Computed values

BaSnCuSe₃ (space group P2₁/m), -2% (010) biaxial strain | r2SCAN | longest Se–neighbour distance in the first coordination sphere: 2.896 angstrom | strain component in the direction normal to (010): 1.373 %
Mg₂GeSe₄ (space group Fd3̄m), +1.5% (001) biaxial strain | LC-ωPBE (remark: doubtful: the cell may not be fully relaxed) | average in-plane stress (σxx + σyy)/2 (tensile > 0): 1.075 GPa
LaIrPb₂ (space group Cmcm) | r²SCAN+SOC | density of states within about 0.2 eV of the Fermi energy: 0.518 states/eV per atom
27H-SiC (space group P3m1), -0.5% biaxial strain in the (0001) plane | PBEsol | strain energy: 0.973 meV/atom | average in-plane stress (σxx + σyy)/2 (tensile > 0): -3.046 GPa
SnSeS (space group P4̄m2) | HSE06+D3(BJ) | calculated minimum direct band gap: 1.185 eV
Sc₅Ga₃N₈ (space group Cmmm) | HSE06 | calculated band gap: 1.9 eV
Ti₂CrN₃ (space group I4/mmm), -1.5% (001) biaxial strain | HSE06 | calculated band gap: 0.0 eV
RuIrNi₂Cu₈ (space group I4/mmm) | LDA (remark: doubtful: it includes the strain energy of another functional's geometry) | formation energy per atom: 0.1 eV/atom
HfAgF₆ (space group P4/mmm), P4/mmm site ordering, fraction of unlike pairs = 67% | PET-OMAD-S (machine-learned potential) | energy relative to the Fm3̄m ordering: -35.14 meV/atom
cubic perovskite CaSnO3 (space group Pm-3m) | HSE06 | calculated minimum direct band gap: 4.604 eV
Mg₄MnCd₃S₄Te₄ (space group Cm), +1.5% uniaxial strain parallel to [010] | PBEsol+DMFT | largest paramagnetic-state d-shell local moment at long times: 4.826 μB | instantaneous d-shell moment (maximum over sites): 4.844 μB
Fe₇Sn (space group I4/mmm), -3% uniaxial strain parallel to [001] | PBEsol+DMFT | largest paramagnetic-state d-shell local moment at long times: 2.333 μB | instantaneous d-shell moment (maximum over sites): 2.600 μB
AuHg₅ (space group P2₁/m) | PBEsol | density of states within about 0.4 eV of the Fermi energy: 0.293 states/eV per atom
β-KrF₂ (space group P4₂/mnm) | r2SCAN | calculated band gap: 3.4 eV
Cd2Be5S7 (space group R3m) | PET-OMat-S (machine-learned potential) | K0: 74 GPa
Al₅P₂As₃ (space group I4̄m2) | RS-DDH | 50th-percentile optical transition energy: 5.532 eV
Y₄Li₂InGa (space group R3̄m) | PET-OMat-S (machine-learned potential) | formation energy per atom: -0.3 eV/atom
NaAlSe₂ (space group I4̄2d) | HSE06 | calculated minimum direct band gap: 3.698 eV | hole effective mass (harmonic mean over directions): 0.618 m₀
PdSe₂ (space group P6₃/mmc) | rVV10 | mean atomic volume: 22 Å3/atom [experiment: PdSe2 (Pbca): volume = 21.20 Å³/atom (diffraction)]
BiScOS2 (space group P4/nmm) | PBEsol | mass density: 5.908 g/cm3 | average nearest-neighbor distance: 2.388 angstrom | cell length a: 3.778 angstrom | c: 13.16 angstrom | avg. NN distance at the Bi site (4 neighbors): 2.298 angstrom
Zr₅Ru₄In (space group P4/mmm), -2.4% uniaxial strain parallel to [100] | HSE06 | calculated band gap: 0.0 eV
stannite-type Cu₂HgSnSe₄ | r²SCAN0 | calculated band gap: 1.0 eV [experiment: band gap = 0.17 eV (stannite, 300 K, direct)]
U₂Pd₂Sn (space group P4/mbm) | HSE12 | calculated band gap: 0.0 eV [experiment: band gap = 0 eV (a metal, no gap)]
Fr₂PdF₅ (space group P4/mmm), -0.5% (001) biaxial strain | PBEsol | mean atomic volume: 22 Å3/atom
La2Y3LuO9 (space group P3m1), -3.6% uniaxial strain along [0001], other dimensions held | PBEsol | strain energy: 9.915 meV/atom | applied uniaxial stress (σ > 0 for tension): -6.120 GPa
CaBiTe₂Br (space group C2/m) | r2SCAN | formation energy per atom: -1.2 eV/atom
MgZnSSe (space group R3m), (101̄0) biaxial strain, ε∥ = +2%, ε⊥ = 0 | PBEsol | average nearest-neighbor distance: 2.410 angstrom | shortest S–X distance (X in the first shell): 2.352 angstrom | longest S–neighbour distance in the first coordination sphere: 2.469 angstrom
WIr₇ (space group Fm3̄m) | OFR2 | calculated band gap: 0.0 eV
Ga₄Al₃In₃P₄Sb₆ (space group Cm) | HSEsol | calculated minimum direct band gap: 0.575 eV
zinc-blende BeS (space group F-43m), +2% biaxial strain in the (001) plane, other dimensions held | LDA (VWN) | hole effective mass (harmonic mean over directions): 0.498 m₀
ZrW₂MoSe₃S₅ (space group Pm), -0.5% uniaxial strain parallel to [100] | GFN1-xTB (tight binding) (remark: doubtful: it relaxed to a cell whose proportions differ from the given one's by over 8%) | calculated band gap: 0.0 eV
ZrNbMo2Cr4C4 (space group I4mm) | HISS | calculated band gap: 0.0 eV